Computed values

## GaAlSb2 [P-4m2]
PET-OMAD-S+D3(BJ) (machine-learned potential) results
mean atomic volume: 27.9 Å³ per atom

## AuLi2Mg3 [P-3m1, No. 164]
PBE+D3 results
mean atomic volume: 17.8 Å³ per atom

## CuAu-ordered Ga2PAs [P-4m2]
PBE+D3(BJ) results
mean atomic volume: 21.5 Å³ per atom

## CaF2-type cobalt disilicide, +2.4% equibiaxial strain in (001)
GFN1-xTB (tight binding) results
mean atomic volume: 13.9 Å³ per atom
experimental value: unstrained CoSi2 (Fm-3m): volume 12.87 Å³/atom (diffraction)

## α-Ta5Si3 [I4/mcm], -2% biaxial strain in the (110) plane
DFT (PBE) results
mean atomic volume: 15.6 Å³ per atom
experimental value: unstrained Ta5Si3 (I4/mcm): volume 15.76 Å³/atom (diffraction)

## rock-salt barium telluride, ε_[111] = -3%, uniaxial
DFT (PBEsol) results
mean atomic volume: 41.9 Å³ per atom
experimental value: unstrained BaTe (Fm-3m): volume 42.62 Å³/atom (diffraction)

## CGeHfSn [R3m, No. 160]
PET-OMat-S (machine-learned potential) results
mean atomic volume: 21.1 Å³ per atom

## BaC2O6Zn [R-3m, No. 166]
DFT (PBEsol) results
mean atomic volume: 12.1 Å³ per atom

## Al2GaInN4 [P-4m2, No. 115]
PET-MAD-S 1.6 (machine-learned potential) results
mean atomic volume: 11.8 Å³ per atom

## CNTaW [Pmm2, No. 25], ε_[001] = -1.5%, uniaxial
DFT (PBE) results
mean atomic volume: 10.7 Å³ per atom

## GaSb11 [Cm]
DFT (PBEsol) results
mean atomic volume: 28.6 Å³ per atom

## As2Cu4K [R-3m, No. 166]
PET-OMAD-S (machine-learned potential) results
mean atomic volume: 17.5 Å³ per atom